Calculated properties

PBE+D3(BJ) gives SnO2 (1 1 0) in I-42d (10.3 Å film) a VBM depth below vacuum of 7.80 eV. When SnO2 (P42/mnm) is measured, the ionisation energy is 7.9 eV (valence band maximum relative to vacuum).
HSE03 predicts that YScN2 (1 1 0) in P4/mmm (11.8 Å film) has a VBM depth below vacuum of 3.66 eV.
DFT-LDA gives a sheet of Al4Ga2Te3Se3 (remark: doubtful) a VBM depth below vacuum of 5.19 eV.
GGA-PBEsol gives the (11-20) surface of ScZnAlO4 in R3m (8.0 Å film) a VBM depth below vacuum of 5.89 eV.
HSE06@PBE predicts that an ultrathin sheet of As2Se3 in P2_1/c (2 layers) has a VBM depth below vacuum of 5.52 eV.
GGA-PBEsol gives 6H-ZnS (10-10) (4.4 Å film) a VBM depth below vacuum of 4.93 eV. In experiments on ZnS (phase not stated), the ionisation energy is 7.5 eV (photothreshold).
GGA-PBEsol gives the (010) surface of GaAlB2N4 in Cm (5.7 Å film) a VBM depth below vacuum of 5.41 eV.
DFT-LDA predicts that double perovskite Sr2MgWO6 (1 0 0) in I4/m (8.3 Å film) has a VBM depth below vacuum of 5.26 eV.
HSE06@PBE gives an ultrathin sheet of beta-GaSe (1 layer) a VBM depth below vacuum of 6.23 eV. Measurements on GaSe (P-6m2) find an ionisation energy of 5.4 eV (ultraviolet photoemission in ultrahigh vacuum).
GGA-PBE predicts that the (100) surface of orthorhombic ZnGeN2 in Pna21 (8.2 Å film) has a VBM depth below vacuum of 5.50 eV.
DFT-LDA gives an ultrathin sheet of Zr2PtSe2S4 a VBM depth below vacuum of 6.22 eV.
PBE0@PBE predicts that an ultrathin sheet of In2GaSe2S (remark: doubtful) has a VBM depth below vacuum of 6.77 eV.